formula  space group  system  functional  result  observed
LiLuO₂  No. 166  -  PBE0@PBE  calculated smallest direct gap 7.196 eV  -
ZrWCB  No. 160  [0001]–[11̄00] shear strain: +1.5%  DFT (PBE)  density of states within about 0.2 eV of the Fermi level 0.403 states/eV per atom; mean Fermi velocity 4.490 10⁵ m/s; energy relative to the unstrained cell 1.733 meV/atom; shear stress 3.059 GPa  -
LaGaCuS₄  No. 107  at 15 gigapascals  DFT (PBEsol)  lattice constant a 3.862 Å; lattice constant c 15.43 Å; density 5.780 g/cm³; mean distance to the nearest neighbour 2.393 Å; mean distance from the Ga site to its 9 nearest neighbours 2.759 Å  -
CdHgZn₂Te₄  No. 8  -  DFT (PBE)  shortest distance from Cd to its first shell of neighbours 2.844 Å; longest distance from Cd to its first shell of neighbours 2.848 Å  -
Si₂GeO₆  No. 21  biaxial ε_∥ = -1%, (100) plane  DFT (PBEsol)  volume 14 Å³ per atom  -
WTiV₂O₈  No. 10  -1.5% uniaxial deformation along [001]  DFT (PBE)  lattice constant a 4.734 Å; lattice constant b 2.912 Å; lattice constant c 9.241 Å; density 6.017 g/cm³; mean distance to the nearest neighbour 1.938 Å; shortest distance from W to its first shell of neighbours 1.925 Å  -
LiAgFeNi3O8  R3m  -  DFT (PBEsol)  volume 10 Å³ per atom  -
cubic lead titanate  No. 221  -  DFT (PBEsol)  elastic constant C44 100.7 GPa; Poisson's ratio (Hill average) 0.278; longitudinal speed of sound in a polycrystal 6.210 km/s; transverse speed of sound in a polycrystal 3.442 km/s; elastic Debye temperature 497.8 K  C44 = 62 GPa (cubic paraelectric, 783 K); PbTiO3 (perovskite, P4mm): Poisson's ratio = 0.2 (ceramic, approximate); PbTiO3 (P4mm): Debye temperature = 337 K (polycrystal, calorimetric, specific heat)
In₆P₅As  No. 21  -  GFN1-xTB (tight binding)  volume 27 Å³ per atom  -
TiTaW₂N₄  No. 156  at 1.5 gigapascals  r2SCAN meta-GGA  density of states within about 0.2 eV of the Fermi level 0.474 states/eV per atom  -
CuPt₇  No. 225  -1% uniaxial deformation along [110]  DFT (PBE)  density of states within about 0.2 eV of the Fermi level 1.163 states/eV per atom  -
GeTa₂C₂Sn  No. 156  -  DFT (PBE)  volume 17 Å³ per atom  -